Calculated properties

At the PBE level, Cu (copper) (+2% biaxial strain in the (001) plane) shows a mean Fermi speed of 10.84 10⁵ m/s, a strain-induced change in total energy of 3.402 meV atom⁻¹ and a mean in-plane stress (negative in compression) of 2.150 GPa.
According to PBE, hcp Mg [P63/mmc] (at 1 GPa) (remark: doubtful) has a mean Fermi speed of 9.198 10⁵ m/s.
According to PBE, CSiSnTa [Pmm2, no. 25] has a mean Fermi speed of 3.733 10⁵ m/s.
At the PBE level, CuNi [Pm-3m, no. 221] shows a mean Fermi speed of 2.211 10⁵ m/s and a maximum site-projected spin moment of 0.207 Bohr magnetons.
At the LDA level, BInPSb [Pmm2, no. 25] (remark: doubtful) shows a mean Fermi speed of 6.417 10⁵ m/s.
According to rSCAN, Se (selenium) [Pmc21, no. 26] (at 4 GPa) (remark: doubtful) has a mean Fermi speed of 12.97 10⁵ m/s.
According to rVV10, Co2Th [P6/mmm, no. 191] has a mean Fermi speed of 1.320 10⁵ m/s.
According to PBE, FeNiPt2 [P4/mmm, no. 123] (+2% biaxial strain in the (110) plane) (remark: doubtful) has a mean Fermi speed of 3.191 10⁵ m/s.
According to r2SCAN, Heusler Co2FeIn [Fm-3m] has a mean Fermi speed of 3.755 10⁵ m/s and a maximum site-projected spin moment of 3.037 Bohr magnetons.
According to PBE, B1 cadmium selenide has a mean Fermi speed of 4.190 10⁵ m/s, a Hill shear modulus of 27.52 GPa, a Hill-averaged Young's modulus of 71.82 GPa and a relative total energy (P3221 phase taken as zero) of 42.68 meV atom⁻¹. When CdSe (P63mc) is measured, the shear modulus is 15.3 GPa and the Young's modulus is 42.17 GPa (polycrystal, 295 K, from pulse-echo speeds of sound).
According to MS2, L10 AuCu (remark: doubtful) has a mean Fermi speed of 11.05 10⁵ m/s.
At the PBE level, δ-TaN [Fm-3m] (remark: doubtful) shows a mean Fermi speed of 9.996 10⁵ m/s.
At the LDA level, CoFe2Ni [P4/mmm, no. 123] (remark: doubtful) shows a mean Fermi speed of 2.276 10⁵ m/s.
According to PBE+rVV10L, full-Heusler AlCo2Fe has a mean Fermi speed of 6.402 10⁵ m/s and a maximum site-projected spin moment of 2.749 Bohr magnetons. As measured, CoFe0.5Al0.5 (Pm-3m) has an ordered moment of 2.68 μB (film, 10 nm, for Fe, 300 K, XMCD sum rules).
At the PBE level, Eu2STe [P4/mmm] (-2% uniaxial strain along [001]) shows a mean Fermi speed of 1.325 10⁵ m/s, a maximum site-projected spin moment of 6.598 Bohr magnetons, a strain-induced change in total energy of 4.861 meV atom⁻¹ and a uniaxial stress (+ tensile, − compressive) of -2.416 GPa.
At the r2SCAN level, SrSn2 [P6/mmm] (on the lattice of SrGa2) (remark: doubtful) shows a mean Fermi speed of 6.503 10⁵ m/s.
At the PBEsol level, BrFe2P [R-3m, no. 166] shows a mean Fermi speed of 1.476 10⁵ m/s and a maximum site-projected spin moment of 1.007 Bohr magnetons.
According to vdW-DF-C09, NbN (niobium mononitride) [Fm-3m, no. 225] (remark: doubtful) has a mean Fermi speed of 8.265 10⁵ m/s.
At the PBEsol level, CoIr [R-3m, no. 166] (remark: not the ground state) shows a mean Fermi speed of 4.056 10⁵ m/s, a maximum site-projected spin moment of 1.285 Bohr magnetons, a directionally averaged bare plasma frequency of 7.897 eV, an ω_p (basal plane) of 8.060 eV and a Drude plasma energy ħω_p along the c axis of 7.561 eV.
According to revPBE, TaNbP2 [P-6m2] (+1.5% biaxial strain in the (0001) plane) has a mean Fermi speed of 3.658 10⁵ m/s.
At the r2SCAN level, Ru2TaTi [Fm-3m, no. 225] (at 3 GPa) shows a mean Fermi speed of 3.636 10⁵ m/s.
At the PBE+SOC level, MgRh [Pm-3m] (on the lattice of MgAg) shows a mean Fermi speed of 4.540 10⁵ m/s.
At the WC level, HfZrN2 [P-6m2] (+1% uniaxial strain along [1-100]) (remark: doubtful) shows a mean Fermi speed of 4.667 10⁵ m/s.
At the PBEsol level, Co3Ni [Pm-3m, no. 221] shows a mean Fermi speed of 2.904 10⁵ m/s, a Hill shear modulus of 119.6 GPa, a C44 of 168.1 GPa, a maximum site-projected spin moment of 1.649 Bohr magnetons, a shear sound speed (polycrystalline) of 3.564 km/s and a Debye temperature from elastic constants of 542.2 K.